Within PBEsol, TaTiPtAl3 (P-3m1, #164) (P-3m1 ordered phase, 25% dissimilar pairs) is found to have a volume of 15.3 Å³ per atom.

Zr3Pd4In2 (P-3m1, #164) (at a pressure of 3 GPa) was studied in HISS, where its volume equals 17.9 Å³ per atom.

MgVPO6 (Cm, #8) was studied in r²SCAN, where its volume equals 11.7 Å³ per atom.

TiRhCoTl (F-43m) was studied in r²SCAN, where its volume equals 15.4 Å³ per atom.

Within PBEsol, YCuCoP2 (I-4m2, #119) is found to have a volume of 13.9 Å³ per atom.

Within SevenNet-0 (machine-learned potential), SrCa2Ga4 (Immm, #71) is found to have a volume of 26.5 Å³ per atom.

PdZn (Pmmn, #59) was studied in PBEsol, where its volume equals 14.0 Å³ per atom. When PdZn (P4/mmm) is measured, the volume is 14.06 Å³/atom (diffraction).

FeTi2Te4 (C2/m, #12) was studied in r²SCAN, where its volume equals 22.3 Å³ per atom.

nickel disulfide (R-3m, #166) was studied in r²SCAN+D3(BJ) (remark: doubtful: it relaxed to a cell whose proportions differ from the given one's by over 8%), where its volume equals 18.3 Å³ per atom. Experimentally, NiS2 (Pa-3) has a volume of 15.24 Å³/atom (135 K, diffraction).

Within EAM (force field), CoNi5 (C2/m) is found to have a volume of 10.9 Å³ per atom.

Ru5Ir (Cmmm, #65) was studied in N12, where its volume equals 13.6 Å³ per atom.

Within HSE06+D3, BClBrI (P21/m) (-1% biaxial strain in the (010) plane) is found to have a volume of 36.1 Å³ per atom.

Within r²SCAN+rVV10, NbWSe2Te2 (P3m1, #156) (-0.5% (0001) biaxial strain) is found to have a volume of 23.9 Å³ per atom.

Within MACE-MPA-0 (machine-learned potential), Cs2H4AsPO8 (C2, #5) is found to have a volume of 16.4 Å³ per atom.

Within EAM (force field), AuAg6 (R-3m, #166) is found to have a volume of 17.5 Å³ per atom.

Within HSE06, CdAlNO (Pmc2_1, #26) is found to have a volume of 12.8 Å³ per atom.

Within vdW-DF2, ScInS2 (R3m, #160) (at a pressure of 1 GPa) is found to have a volume of 24.4 Å³ per atom.

In2Ga2Bi2AsSb (C2, #5) was studied in r²SCAN, where its volume equals 31.7 Å³ per atom.

NbC (P-6m2) (+1.6% uniaxial strain along [0001]) was studied in BEEF-vdW, where its volume equals 11.8 Å³ per atom. In the lab, unstrained NbC (Fm-3m) shows a volume of 11.16 Å³/atom (diffraction).

NdSH (P4/nmm, #129) was studied in SevenNet-0 (machine-learned potential), where its volume equals 17.4 Å³ per atom.

Within r²SCAN, Nb3Cu2Al4 (C2/m, #12) is found to have a volume of 15.3 Å³ per atom.

Within HSE06, chalcopyrite AGSe (at a pressure of 2 GPa) is found to have a volume of 24.2 Å³ per atom. As measured, AgGaSe2 (I-42d) at ambient pressure has a volume of 24.26 Å³/atom (diffraction).

Within PBEsol, HfZrTaNbSn2 (C2, #5) is found to have a volume of 20.5 Å³ per atom.

Pd6AuLi (P4/mmm, #123) was studied in PBEsol, where its volume equals 14.5 Å³ per atom.